We ran HISS on a (110) film of TiV2Mo (about 9 Å thick, with Zr for the outermost Ti) and found that its calculated band gap is 0.0 eV.

We ran SCAN on the (100) surface of Ba2CaS3 in Immm (8.6 Å film) and found that its calculated band gap is 2.6 eV.

We ran GAM on the (110) surface of MgTaIrZn in F-43m (17.7 Å film) and found that its calculated band gap is 0.0 eV.

We ran r2SCAN+D3(BJ) on USb2O6 in C2/m and found that its calculated band gap is 1.4 eV.

When the (10-10) surface plane of AlPd<sub>6</sub>Sn<sub>2</sub> in P-62m, #189 (film 6.1 angstroms in thickness) is calculated with HSE06, the calculated band gap is 0.0 eV.

When the (110) surface plane of K<sub>3</sub>NbSe<sub>2</sub>Te<sub>2</sub> in Fmm2, #42 (film 12.1 angstroms in thickness) is calculated with r2SCAN+D3(BJ), the calculated band gap is 1.7 eV.

When a (100)-oriented film of Au<sub>3</sub>Mn (around 8 angstroms thick, outermost gold swapped out for palladium) is calculated with HSE06, the calculated band gap is 0.0 eV.

We ran HSE12s on the (010) surface of Al5P4Sb in Cm (7.9 Å film) and found that its calculated band gap is 1.8 eV.

We ran SCAN+rVV10 on the (010) surface plane of ordered Mg<sub>0.5</sub>Cd<sub>0.5</sub>S in Pmmn, #59 (film 13.2 angstroms in thickness) and found that its calculated band gap is 1.6 eV.

When a sheet of HfSn2S3Se3 in R3 (1 layer) is calculated with optPBE-vdW, the calculated band gap is 0.5 eV.

When Ge<sub>2</sub>PdZr<sub>2</sub> in P4/mbm, #127 is calculated with PBEsol, the calculated band gap is 0.0 eV.

We ran PBEsol on the (010) surface plane of In<sub>5</sub>Se in Cm, #8 (film 7.7 angstroms in thickness) and found that its calculated band gap is 0.0 eV.

We ran AM05 on the (001) surface plane of Se<sub>3</sub>TaTl in Pnma, #62 (film 14.7 angstroms in thickness) and found that its calculated band gap is 0.4 eV.

When RhRuTiZn in F-43m, #216 is calculated with HSE06, the calculated band gap is 0.0 eV.

We ran r2SCAN on the (110) surface of LaPt2SnP in P4/nmm (8.9 Å film) and found that its calculated band gap is 0.0 eV.

We ran HISS on BNTi<sub>2</sub> in Cmcm, #63 and found that its calculated band gap is 0.0 eV.

When the (11-20) surface plane of Al<sub>2</sub>LaMgPt<sub>4</sub> in R-3m, #166 (film 8.6 angstroms in thickness) is calculated with HSE06, the calculated band gap is 0.0 eV.

When the (0001) surface plane of Al<sub>4</sub>MnPt<sub>2</sub> in R-3m, #166 (film 13.5 angstroms in thickness) is calculated with PBEsol+DMFT, the calculated band gap is 0.0 eV.

When the (010) surface of CsTlTeSe2 in C2/m (8.1 Å film) is calculated with r2SCAN+SOC, the calculated band gap is 0.4 eV.

Measurements on PTa (I41md) find a band gap of 0 eV (metallic, no gap). When PTa in I4<sub>1</sub>md, #109 is calculated with r2SCAN+SOC, the calculated band gap is 0.0 eV.

When EuRu2Si2 in I4/mmm is calculated with HSE12, the calculated band gap is 0.0 eV.

We ran HSE06 on the (010) surface of InAlBP3 in Imm2 (7.4 Å film) and found that its calculated band gap is 0.4 eV.

We ran GW (G0W0 from r2SCAN) on ordered GaTe<sub>0.625</sub>Se<sub>0.125</sub>S<sub>0.25</sub> in Pm, #6 and found that its calculated band gap is 1.5 eV.

We ran HSE06 on HfN<sub>3</sub>Y<sub>2</sub> in P-3m1, #164 and found that its calculated band gap is 0.0 eV.